Simulation summary

Experiment gives CoSi2 (Fm-3m) a work function of 4.62 eV (polycrystal). When CaF2-type CoSi2 (1 1 1) (6.1 Å thick) is calculated with PBEsol, the work function is 5.21 eV.

We ran PBEsol on a (001) thin film of HfC (~12 Å thick, outermost Hf replaced by Zr) and found that its work function is 4.06 eV.

When a nanosheet of VCrBr6 is calculated with r2SCAN, the work function is 6.20 eV.

When monoclinic Au3CuSn4 (1 0 0) (C2/m) (10.8 Å thick) is calculated with PBEsol+D3(BJ), the work function is 4.24 eV.

When the (010) surface of W3Mo (Immm) (6.7 Å film) is calculated with PBE, the work function is 4.54 eV.

When a (101) thin film of Ni2TlS2 (~7 Å thick, outermost S replaced by Se) is calculated with PBEsol, the work function is 4.44 eV.

In the lab, Zr (P63/mmc) shows a work function of 4.05 eV (photoelectric measurement). We ran PBE on hcp Zr (10-10) (16.5 Å thick) and found that its work function is 3.78 eV.

When a substitutional As impurity at the Te site in a sheet of MoTe2 (doped with 4.17% arsenic) is calculated with WC (remark: doubtful), the work function is 5.01 eV.

We ran SCAN on orthorhombic W2MoSi6 (0 0 1) (C222) (19.8 Å thick) and found that its work function is 4.26 eV.

We ran PBEsol on orthorhombic TiTa (0 1 0) (Cmmm) (9.2 Å thick) and found that its work function is 4.73 eV.

We ran PBEsol on the (110) surface of RuCoSi2 (P4/mmm) (8.1 Å film) and found that its work function is 4.79 eV.

We ran LDA on a substitutional Sn impurity at the Sb site (next to 6 Te) in a sheet of GeSb2SeTe3 (doped with 25% tin) (remark: doubtful) and found that its work function is 4.84 eV.

We ran r2SCAN on tetragonal ZrTiCoSi2 (1 0 0) (I-4m2) (3.8 Å thick) (remark: doubtful) and found that its work function is 3.62 eV.

We ran PBE on orthorhombic ZrPtGe2 (0 1 0) (Pmn2_1) (18.6 Å thick) and found that its work function is 3.73 eV.

We ran r2SCAN on orthorhombic Hf4ZrN5 (0 1 0) (Immm) (6.8 Å thick) and found that its work function is 2.11 eV.

When a (110) film of CaAu2Cd (about 7 Å thick) is calculated with PBEsol, the work function is 3.62 eV.